DFT results

HSE run on Be2Cd3Se4Te in R3m, no. 160 finished: calculated band gap = 0.92 eV
rVV10 run on C16H24Cl4CuN2 in C2, no. 5 finished: calculated band gap = 0.73 eV; vs observed: optical gap = 2.53 eV (ligand-to-metal charge-transfer edge)